Computed values

[r2SCAN] Br2N3Rb3 in C2/m: pressure derivative of the average refractive index (dn/dP) = 26.84 10⁻³ per GPa, max. stress optical coefficient (SOC) = 51.28 per TPa, maximum acousto-optic figure of merit M2 for longitudinal waves = 22.17 10⁻¹⁵ s³/kg, maximum n⁷p²/(ρv) for Brillouin scattering = 332.1 10⁻⁹ m² s/kg
[r2SCAN] calcium rhodium silicide CaRh2Si2 in I4/mmm: mass density = 6.05 g/cm^3, decomposition energy ΔEd (compound minus competing phases) = -113 meV atom⁻¹, cohesive energy (E_coh) = 5.50 eV per atom, N(EF) = 0.28 per eV per atom
[r2SCAN+rVV10] CLiNS in Amm2: mass density = 1.21 g/cm^3, cohesive energy (E_coh) = 4.55 eV per atom
[r2SCAN+rVV10] potassium magnesium arsenide KMgAs in P4/nmm: cell volume per atom = 26.4 Å^3/atom
[HSE06] BaHF in P4/nmm: calculated E_gap = 4.14 eV
[r2SCAN+rVV10] lithium niobium chloride LiNbCl6 in R-3: cell volume per atom = 22.9 Å^3/atom
[PBEsol] ScHg4H3 in P3m1: magnetization M = 0.00 μB per atom
[a switching path] TlOH·H2O in Pc: intrinsic ferroelectric switching field Esw = 10.4 MV/cm
[HSE06] Ca2P2Se6 in P21/c: calculated smallest direct gap = 3.21 eV
[r2SCAN] AsS3Tl in P21/c: formation energy from the elements = -0.18 eV per atom
[PET-OMat, anharmonic (SCPH), on a structure that the potential relaxed and DFT didn't] LiPrCl4 in P-6, temperature: 300: static frequency of the softest supercell mode at room temperature from SCPH with an MLIP = -64 cm⁻¹, lowest static phonon frequency among unit-cell-doubling modes at room temperature from SCPH using a machine-learning interatomic potential = -64 cm⁻¹, static frequency of the lowest Γ-point optical phonon, if polar, at room temperature from SCPH with a machine-learned potential = -49 cm⁻¹, degree of anharmonicity at room temperature with zero-point vibrations included (SCPH, ML potential) = 0.54, lattice anharmonicity σ at room temperature (SCPH with a machine-learned force field, zero-point effects omitted) = 0.51
[HSE06] ordered GeBr0.5Cl1.5 in Pc: calculated E_gap = 3.73 eV
[r2SCAN] strontium lanthanum hydride SrLaH4 in P4/mmm: cell volume per atom = 15.8 Å^3/atom
[linear response in PBEsol] intermetallic Y2ReRu3 in P63/mmc: λ = 0.85
[r2SCAN] thallium bismuth oxide TlBiO2 in Pm: mass density = 8.78 g/cm^3, decomposition energy ΔEd (compound minus competing phases) = 30 meV atom⁻¹, cohesive energy (E_coh) = 3.55 eV per atom
[HSE06] AsNa2SbSe4 in P-1: calculated E_gap = 1.39 eV
[r2SCAN] NaCaSb in Pnma: mass density = 3.24 g/cm^3, decomposition energy ΔEd (compound minus competing phases) = 35 meV atom⁻¹, cohesive energy (E_coh) = 2.83 eV per atom
[r2SCAN] BNa3O3 in P-62m: cell volume per atom = 11.1 Å^3/atom; vs experiment: BNa3O3 (P21/c): volume = 12.18 Å³/atom (diffraction)
[r2SCAN, of the electrons alone, at long wavelengths] Pd3P2Se6S2 in P-3m1: double refraction = 0.012, refractive index = 2.706
[r2SCAN] intermetallic BaTl2Pb2 in I4/mmm: cell volume per atom = 35.6 Å^3/atom
[HSE06+D3] GaH6N in Cmc21: calculated smallest direct gap = 6.03 eV, mass density = 1.93 g/cm^3, decomposition energy ΔEd (compound minus competing phases) = 26 meV atom⁻¹
[r2SCAN+rVV10 with independent particles and HSE06's gap, at long wavelengths] Cs2Pd3S4 in Fmmm: long-wavelength birefringence in the independent-particle approximation = 0.038, index of refraction n(λ → ∞) at the independent-particle level = 2.50
[r2SCAN+rVV10] ScVN2 in P63/mmc: mass density = 5.34 g/cm^3, decomposition energy ΔEd (compound minus competing phases) = 69 meV atom⁻¹, cohesive energy (E_coh) = 6.46 eV per atom
[r2SCAN] sodium palladium chloride Na2PdCl4 in C2/m, spin-restricted: formation energy from the elements = -1.47 eV per atom